DFT results

1T-PtSe2 (P-3m1, No. 164), at 2 GPa by vdW-DF-cx -> softest optical mode frequency at q = 0 (negative if unstable) 172.4 cm⁻¹
Sr2MnFeO6 (Fm-3m) by DFT (r2SCAN) -> magnetization M 0.71 μB per atom
ScInN2 (P3m1) by LDA (VWN) -> electron effective mass m* 0.21 mₑ
Co2P (Fm-3m, No. 225) by PET-OMat-S (machine-learned potential) -> bulk elastic modulus 220 GPa
SnZnS2 (R3m, No. 160) by optB86b-vdW -> m_h* (harmonic average over directions) 0.649 mₑ
ordered AlSe0.5S0.5, 2D form by DFT (LDA) -> softest optical mode frequency at q = 0 (negative if unstable) 70.63 cm⁻¹
Zr8Mo4CN3 (P-3m1, No. 164), at 16 GPa by DFT (r2SCAN) -> mean atomic volume 14.8 A^3/atom
Li7Sn2 (Cmmm, No. 65) by r2SCAN+rVV10 -> mean atomic volume 17.7 A^3/atom [expt.: volume = 17.84 Å³/atom (diffraction)]
Nb3MoS5Se3 (Pm) by AM05 (remark: doubtful) -> electronic DOS in a window of about ±0.4 eV centered on the Fermi energy 0.611 states/eV per atom
TiGeO4 (P-421m), on the lattice of HfGeO4 by DFT (PBEsol) -> softest optical mode frequency at q = 0 (negative if unstable) -147.8 cm⁻¹
CsRbGeBrI5 (Imm2, No. 44) by PET-OMAD-S (machine-learned potential) -> softest optical mode frequency at q = 0 (negative if unstable) 11.39 cm⁻¹
rock-salt ScS, -0.75% biaxial strain in the (110) plane by PET-OMAD-S (machine-learned potential) -> ΔE vs. the undeformed cell 1.178 meV per atom, mean in-plane stress (negative in compression) -1.501 GPa
MoP (P-6m2), -0.8% uniaxial strain along [0001] by DFT (PBEsol) (remark: without LO-TO splitting) -> highest phonon wavenumber at q = 0 (without LO–TO splitting) 415 cm⁻¹ [expt.: unstrained MoP (P-6m2): highest zone-centre phonon = 409 cm⁻¹ (single crystal, Raman at room temperature)]
Hf2Ta3C5 (C2/m, No. 12) by DFT (r2SCAN) -> formation energy -0.94 eV/atom
In3GaN3Sb (Pm, No. 6) by vdW-DF-C09 -> computed energy band gap 0.00 eV
Mg3CdZn4O8 (Pm, No. 6), -1% uniaxial strain along [001] by PBE+D4 -> computed minimum vertical band gap 0.888 eV